Crystal	Space group	Case	Method	Remark	Result	observed
fluorite CdF2	Fm-3m	-2.25% uniaxial strain along [111]	r2SCAN	-	lattice parameter a 5.397 Å; ρ 6.360 g cm⁻³; mean NN distance 2.302 Å; shortest Cd nearest-neighbour distance 2.302 Å; first-shell Cd bond distance (max.) 2.349 Å; average lateral strain 0.924 %	unstrained CdF2 (Fm-3m): density 6.33 g/cm³ (298 K); unstrained CdF2 (cF12, Fm-3m): a = 5.39 Å
GaN (gallium(III) nitride)	P42/mnm	-	r2SCAN	-	lattice parameter a 5.477 Å; unit-cell parameter c 3.189 Å; ρ 5.813 g cm⁻³; mean NN distance 1.920 Å; shortest Ga nearest-neighbour distance 1.920 Å; first-shell Ga bond distance (max.) 1.982 Å	GaN (P63mc): density 6.09 g/cm³ (298 K)
Zn2PbO4	Fd-3m	-	r2SCAN	-	lattice parameter a 8.797 Å; ρ 7.843 g cm⁻³; mean NN distance 2.090 Å	-
W2OF8	C2/m	-	r2SCAN+rVV10	doubtful: two programs disagree under rVV10	lattice parameter a 5.877 Å	-
Nb3MoRu2	Cmmm	+0.75% isotropic strain within the (001) plane	r2SCAN	-	lattice parameter a 4.518 Å; unit-cell parameter b 13.58 Å; unit-cell parameter c 3.163 Å; ρ 9.871 g cm⁻³; mean NN distance 2.744 Å; shortest Nb nearest-neighbour distance 2.730 Å	-
AgIn2PSe2	I-4m2	-0.5% biaxial strain in the (001) plane	HSE06	-	lattice parameter a 4.183 Å; unit-cell parameter c 18.71 Å; ρ 5.340 g cm⁻³; mean NN distance 2.591 Å; shortest P nearest-neighbour distance 2.553 Å; first-shell P bond distance (max.) 2.553 Å	-
In2AlGaPAs3	Cm	-	HSE06	-	lattice parameter a 8.229 Å; unit-cell parameter b 8.254 Å; unit-cell parameter c 7.159 Å; ρ 4.857 g cm⁻³; mean NN distance 2.468 Å; conventional-cell β 125.1 deg	-
PoGa2S4	I4/m	+3.6% isotropic strain within the (001) plane	r2SCAN	-	lattice parameter a 7.794 Å; unit-cell parameter c 6.118 Å; ρ 4.259 g cm⁻³; mean NN distance 2.367 Å; shortest S nearest-neighbour distance 2.298 Å; first-shell S bond distance (max.) 2.298 Å	-
HfZr2S6	R-3	-	r2SCAN+D3(BJ)	-	lattice parameter a 6.334 Å; unit-cell parameter c 17.57 Å; ρ 4.516 g cm⁻³; mean NN distance 2.545 Å	-
MgIrZn2	I-4m2	-	r2SCAN	-	lattice parameter a 3.767 Å; unit-cell parameter c 8.127 Å; ρ 10.00 g cm⁻³; mean NN distance 2.664 Å	-
Al3B2As5	R3m	-	HSE06	-	lattice parameter a 3.755 Å; unit-cell parameter c 46.92 Å; ρ 4.149 g cm⁻³; mean NN distance 2.240 Å; shortest B nearest-neighbour distance 2.063 Å; first-shell B bond distance (max.) 2.260 Å	-
GeSi8C	R3m	-	r2SCAN	-	lattice parameter a 3.728 Å; unit-cell parameter c 45.93 Å; ρ 2.787 g cm⁻³; mean NN distance 2.225 Å	-
CaCuZnAl	R3m	-	r2SCAN	-	lattice parameter a 4.260 Å; unit-cell parameter c 15.31 Å; ρ 4.059 g cm⁻³; mean NN distance 2.600 Å	-
Ra2ZnSeO6	Fm-3m	-	r2SCAN	-	lattice parameter a 8.130 Å; ρ 8.560 g cm⁻³; mean NN distance 2.096 Å	-
LaCu4In	F-43m	-	r2SCAN	-	lattice parameter a 7.361 Å; ρ 8.458 g cm⁻³; mean NN distance 2.730 Å	-
BeZn2STe2	P63mc	-	HSE06	-	lattice parameter a 4.053 Å; unit-cell parameter c 19.99 Å; ρ 4.987 g cm⁻³; mean NN distance 2.379 Å; shortest Te nearest-neighbour distance 2.488 Å; first-shell Te bond distance (max.) 2.648 Å	-
SrAuSb	P-6m2	-	r2SCAN	-	lattice parameter a 4.708 Å; unit-cell parameter c 13.29 Å; ρ 7.937 g cm⁻³; mean NN distance 2.971 Å; shortest Au nearest-neighbour distance 2.718 Å; first-shell Au bond distance (max.) 2.721 Å	-
BaSrW2O8	I-4m2	-	HSE06	-	lattice parameter a 7.888 Å; unit-cell parameter c 7.041 Å; ρ 5.463 g cm⁻³; mean NN distance 1.916 Å	-
AgAuS2	C2/m	uniaxially strained by +2% along [100]	r2SCAN+D3(BJ)	-	lattice parameter a 7.671 Å; unit-cell parameter b 3.516 Å; unit-cell parameter c 6.525 Å; ρ 7.580 g cm⁻³; mean NN distance 2.390 Å; shortest Ag nearest-neighbour distance 2.439 Å	-
In7N2P4As	R3m	uniaxially strained by -0.75% along [11-20]	r2SCAN	-	lattice parameter a 4.016 Å; unit-cell parameter c 69.46 Å; ρ 5.320 g cm⁻³; mean NN distance 2.395 Å; shortest P nearest-neighbour distance 2.499 Å; first-shell P bond distance (max.) 2.551 Å	-
Pt (platinum)	-	+1.5% isotropic strain within the (111) plane	r2SCAN	-	lattice parameter a 3.955 Å; ρ 20.95 g cm⁻³; mean NN distance 2.766 Å; shortest Pt nearest-neighbour distance 2.766 Å; first-shell Pt bond distance (max.) 2.828 Å; strain along the (111) plane normal -1.859 %	unstrained Pt (cubic, Fm-3m): density 21.4 g/cm³; unstrained Pt (face-centered cubic, Fm-3m): a = 3.923 Å
Ca3As2P	P-62m	uniaxially strained by +1.5% along [0001]	r2SCAN	-	lattice parameter a 7.759 Å; unit-cell parameter c 5.936 Å; ρ 3.231 g cm⁻³; mean NN distance 2.710 Å; shortest As nearest-neighbour distance 2.548 Å; first-shell As bond distance (max.) 2.548 Å	-
Sn2PbSSeTe	I4mm	-	HSE06	-	lattice parameter a 4.334 Å; unit-cell parameter c 18.58 Å; ρ 6.502 g cm⁻³; mean NN distance 2.848 Å; mean interatomic distance between lead and its 6 nearest neighbouring atoms 3.097 Å; mean interatomic distance between tin and its 6 nearest neighbouring atoms 3.079 Å	-
FrGaO2	I-42d	-2.4% isotropic strain within the (001) plane	r2SCAN	-	lattice parameter a 5.822 Å; unit-cell parameter c 8.624 Å; ρ 7.380 g cm⁻³; mean NN distance 2.169 Å; shortest Ga nearest-neighbour distance 1.841 Å; first-shell Ga bond distance (max.) 1.841 Å	-
MgCd2Zn2O5	R3m	-	r2SCAN	-	lattice parameter a 3.331 Å; unit-cell parameter c 41.99 Å; ρ 5.676 g cm⁻³; mean NN distance 2.002 Å	-
C54 TiSi2	Fddd	-	r2SCAN	-	lattice parameter a 4.776 Å; unit-cell parameter b 8.226 Å; unit-cell parameter c 8.527 Å; ρ 4.125 g cm⁻³; mean NN distance 2.529 Å	a = 4.8, b = 8.27, c = 8.55 Å (quoted from Rosenkranz and Frommeyer, on the paper's own axes), density 4.02 g/cm³ (orthorhombic, 293 K)
ThNBr (thorium nitride bromide)	P4/nmm	-1.5% isotropic strain within the (001) plane	r2SCAN	-	lattice parameter a 4.010 Å; unit-cell parameter c 8.516 Å; ρ 7.903 g cm⁻³; mean NN distance 2.661 Å; shortest N nearest-neighbour distance 2.327 Å; first-shell N bond distance (max.) 2.327 Å	unstrained ThNBr (PbFCl type, P4/nmm): a = 4.11, c = 7.468 Å
NaLiTa2S4	P-3m1	-1% isotropic strain within the (0001) plane	HSE06	-	lattice parameter a 3.319 Å; unit-cell parameter c 13.63 Å; ρ 6.639 g cm⁻³; mean NN distance 2.522 Å; shortest Na nearest-neighbour distance 2.785 Å; first-shell Na bond distance (max.) 2.785 Å	-
eta-AuSn4	Ccce	uniaxially strained by +1.5% along [100]	r2SCAN	-	lattice parameter a 6.587 Å; unit-cell parameter b 11.93 Å; unit-cell parameter c 6.519 Å; ρ 8.714 g cm⁻³; mean NN distance 2.898 Å; shortest Au nearest-neighbour distance 2.898 Å	AuSn4 (Ccce): a = 6.516 Å (298 K, Bond X-ray diffractometry, on the paper's own axes); unstrained AuSn4 (η, PtSn4 type, Aea2): density 9.2 g/cm³
Zr3Co4Ge4	Immm	-	r2SCAN	-	lattice parameter a 3.829 Å; unit-cell parameter b 6.587 Å; unit-cell parameter c 12.89 Å; ρ 8.173 g cm⁻³; mean NN distance 2.483 Å; shortest Ge nearest-neighbour distance 2.375 Å	-
Cr3N	P6322	-3% isotropic strain within the (0001) plane	r2SCAN	-	lattice parameter a 4.494 Å; unit-cell parameter c 4.431 Å; ρ 7.285 g cm⁻³; mean NN distance 1.885 Å; shortest Cr nearest-neighbour distance 1.885 Å; first-shell Cr bond distance (max.) 1.885 Å	-
Co4Si	I4/m	-	r2SCAN	-	lattice parameter a 5.486 Å; unit-cell parameter c 3.596 Å; ρ 8.097 g cm⁻³; mean NN distance 2.432 Å; shortest Co nearest-neighbour distance 2.432 Å; first-shell Co bond distance (max.) 2.512 Å	-